Simulation summary

According to SevenNet-0 (machine-learned potential), Ga2 Ge5 La4 Si1 (C2) (remark: doubtful: it relaxed to a cell whose proportions differ from the given one's by over 8%) has a formation energy of -0.73 eV per atom.
According to GGA-PBEsol, Al3 As1 P2 (Pmn2₁) has a formation energy of -0.53 eV per atom.
According to GGA-PBEsol, Ag1 Cu1 Sn1 (Cc) has a formation energy of 0.08 eV per atom.
At the rVV10 level, C2 Fe1 N2 S2 (C2/m) (remark: not the ground state) shows a formation energy of 0.09 eV per atom.
According to r²SCAN, In1 Re1 (P6/mmm) has a formation energy of 0.34 eV per atom.
According to GGA-PBEsol, NaBrF4 (I-4) has a formation energy of -1.63 eV per atom.
At the r²SCAN level, Co4 La1 Y3 (Imm2) shows a formation energy of -0.09 eV per atom.
At the optB86b-vdW level, Cd4 Mg1 Te5 (I-4m2) shows a formation energy of -0.47 eV per atom.
According to vdW-DF-cx, SnGeSi (C2/m) (remark: doubtful: it includes the strain energy of another functional's geometry) has a formation energy of 0.08 eV per atom.
At the MS1 level, Ag2 Se2 Sr1 (P-3m1) shows a formation energy of -0.89 eV per atom.
At the LDA level, C1 Ge6 Sn1 (Pm) (remark: doubtful: it includes the strain energy of another functional's geometry) shows a formation energy of 0.33 eV per atom.
According to r²SCAN, W2VC3 (Cm) has a formation energy of -0.21 eV per atom.
At the LDA level, As6 Ga7 P1 (I-4m2) (remark: doubtful: it includes the strain energy of another functional's geometry) shows a formation energy of -0.32 eV per atom.
According to GGA-PBEsol, Hf1 Mg1 Pd2 (Fm-3m) has a formation energy of -0.71 eV per atom.
According to LDA, Cu1 Ni3 Rh2 (Cmmm) (remark: doubtful: it includes the strain energy of another functional's geometry) has a formation energy of 0.15 eV per atom.
According to HSE, Al1 Cu1 Ir1 Ti1 (F-43m) (remark: doubtful: it includes the strain energy of another functional's geometry) has a formation energy of -0.76 eV per atom.
At the optPBE-vdW level, Ra1 S1 Sr1 Te1 (R3m) shows a formation energy of -1.99 eV per atom.
According to GGA-PBEsol, K2 S1 Sn1 Te2 (P3m1) has a formation energy of -0.59 eV per atom.
In the lab, Cu3 Pt1 (Pm-3m) shows a formation enthalpy of -43.19 kJ/mol (powder, direct synthesis calorimetry). According to r²SCAN, Cu3 Pt1 (Cmmm) has a formation energy of -0.13 eV per atom.
According to r²SCAN, Ba1 In2 (P6₃/mmc) has a formation energy of -0.64 eV per atom.
At the MACE-MPA-0 (machine-learned potential) level, YTaN2 (P63/mmc) shows a formation energy of -1.51 eV per atom.
Experimentally, MgGa2 (phase not stated) has a formation enthalpy of -27.72 kJ/mol (derived from measured fusion and liquid mixing enthalpies, fusion and mixing calorimetry). At the HSE level, MgGa2 (R-3m) shows a formation energy of 0.04 eV per atom.
According to HSE, Au3 Ca2 Ga1 (Cm) has a formation energy of -0.69 eV per atom.
At the GGA-PBEsol level, Mg1 Sc2 Zr1 (P4mm) shows a formation energy of 0.01 eV per atom.
At the PET-OMat-S (machine-learned potential) level, As3 Bi1 Ga1 In3 (R3m) shows a formation energy of -0.17 eV per atom.
At the OFR2 level, Nb1 Si1 (Pm-3m) (remark: doubtful: it includes the strain energy of another functional's geometry) shows a formation energy of -0.16 eV per atom.
At the LDA level, Ca1 O6 Ta2 (Imm2) (remark: doubtful: it includes the strain energy of another functional's geometry) shows a formation energy of -3.34 eV per atom.
At the GGA-PBEsol level, P1 Pt3 Y1 (I4mm) shows a formation energy of -1.05 eV per atom.
According to HSE, Cs6OTe2 (Fm-3m) has a formation energy of -1.10 eV per atom.
At the vdW-DF level, Ni1 Ru1 Ti1 Zn1 (Pmmm) (remark: doubtful: it includes the strain energy of another functional's geometry) shows a formation energy of -0.47 eV per atom.
At the PET-MAD-S 1.6 (machine-learned potential) level, Ba1 Cu2 Si1 (P6₃/mmc) shows a formation energy of -0.30 eV per atom.
According to r²SCAN, Ga1 H1 Li1 Sb1 (P3m1) has a formation energy of -0.24 eV per atom.